Simulation summary

Task: estimate the DFT-r2SCAN result for ZrCoPtZn (F-43m).
Answer: density of states within about 0.2 eV of the Fermi level 0.324 states/eV per atom, mean Fermi velocity 5.097 10⁵ m/s, spin polarisation near the Fermi level 71.35 % and largest spin moment on one atom 1.455 μB

Task: estimate the PET-OMAD-S (machine-learned potential) result for AlZnMg (F-43m).
Answer: volume 19.0 Å³ per atom

Task: estimate the GAM result for Ca4P2ClBr (P2/m).
Answer: static dielectric constant 16.9

Q: What does AM05 give for Zn<sub>2</sub>CuPd (P4/mmm)?
A: The density of states within about 0.2 eV of the Fermi level is 0.322 states/eV per atom and the mean Fermi velocity is 8.615 10⁵ m/s.

Task: estimate the r2SCAN0+SOC result for Ti2Ru3P2 (R3m).
Answer: volume 13.8 Å³ per atom

Task: estimate the DFT-r2SCAN result for InCuAgSc (F-43m) ((001)-plane biaxial strain: -2%).
Answer: density 7.838 g/cm³, mean distance to the nearest neighbour 2.837 Å, shortest distance from Sc to its first shell of neighbours 2.837 Å, longest distance from Sc to its first shell of neighbours 2.837 Å and strain normal to the (001) plane 3.235 %

Q: What does PET-OMat-S (machine-learned potential) give for CaIn2SnO6 (R3)?
A: The volume is 13.5 Å³ per atom.

Q: What does N12 give for Cd4Zn2Se5Te (P3m1) (at 1.5 GPa)?
A: The volume is 26.7 Å³ per atom.

Q: What does DFT-r2SCAN give for Bi<sub>4</sub>Se<sub>3</sub>O<sub>4</sub> (Amm2)?
A: The mean electron effective mass is 0.44 electron masses.

Task: estimate the DFT (LDA) result for chalcopyrite zinc tin arsenide ((001)-plane biaxial strain: -1%).
Answer: energy relative to the unstrained cell 1.541 meV/atom and mean in-plane stress, positive in tension -1.028 GPa

Task: estimate the HISS result for Mg4SSe2Te (Pmm2).
Answer: mean electron effective mass 0.26 electron masses

Q: What does HSE03+SOC give for SnPt<sub>6</sub>Mg (P4/mmm) (with the lattice vectors of MgPt<sub>6</sub>Al)?
A: The calculated band gap is 0.00 eV.

Task: estimate the MACE-MPA-0 (machine-learned potential) result for RuIr<sub>4</sub> (I4/m).
Answer: highest zone-centre vibration of the computed cell 191.8 cm⁻¹

Task: estimate the DFT-r2SCAN result for ZnNiHfMg (F-43m).
Answer: volume 15.7 Å³ per atom

Task: estimate the SevenNet-l3i5+D3(BJ) (machine-learned potential) result for Be<sub>4</sub>Na<sub>4</sub>AsP<sub>3</sub> (I4mm) (at p = 6 GPa).
Answer: volume 14.3 Å³ per atom

Task: estimate the DFT-PBEsol result for Ba3Hf3Sb2P4 (P-1).
Answer: density of states within about 0.4 eV of the Fermi level 0.298 states/eV per atom, shear modulus (Hill average) 35.07 GPa, Young's modulus (Hill average) 89.50 GPa, highest zone-centre vibration of the computed cell 313.5 cm⁻¹, energy of mixing from BaHfP2 and BaHfSb2 in the R-3m structure 30.87 meV/atom and Poisson's ratio (Hill average) 0.276

Q: What does DFT (LDA) give for In2B3N5 (I-4m2) (at 2 GPa)?
A: The calculated band gap is 0.67 eV.

Q: What does optPBE-vdW give for Pd<sub>2</sub>PtMg (P4/mmm) (under biaxial strain of +2% in the (001) plane, other dimensions fixed)?
A: The density of states within about 0.2 eV of the Fermi level is 1.021 states/eV per atom, the mean Fermi velocity is 3.498 10⁵ m/s, the energy relative to the unstrained cell is 10.62 meV/atom and the mean in-plane stress, positive in tension is 5.232 GPa.

Task: estimate the DFT-r2SCAN result for BGa<sub>2</sub>As<sub>2</sub>Sb (P3m1).
Answer: mean electron effective mass 0.20 electron masses

Task: estimate the r2SCAN+D3(BJ)-ATM result for BeSe<sub>2</sub> (Pa-3) (remark: doubtful).
Answer: static dielectric constant 26.1

Task: estimate the mTASK result for PtPbZrS<sub>6</sub> (P3m1).
Answer: hole mass (harmonic mean over directions) 2.117 m_e

Task: estimate the DFT-HSE06 result for huanzalaite (magnesium tungstate) ((001)-plane biaxial strain: +1%) (remark: without LO-TO splitting).
Answer: highest zone-center phonon frequency 933 cm⁻¹
Measurements on unstrained MgWO4 (wolframite, P2/c) find a highest zone-centre phonon of 916.8 cm⁻¹ (298 K, highest Raman-active mode, Ag; infrared modes not listed, Raman spectroscopy).

Task: estimate the DFT-r2SCAN result for ScMo2Al4 (I4/mmm).
Answer: resistivity at 300 K 19.6 μΩ cm

Task: estimate the DFT-HSE06 result for Heusler SnCo<sub>2</sub>Mn ((001)-plane biaxial strain: +1.5%).
Answer: net magnetic moment 1.88 μB per atom
In the lab, unstrained SnCo2Mn (Fm-3m) shows a saturation moment per atom of 1.225 μB (polycrystal, 4.2 K, magnetisation at 70 kOe).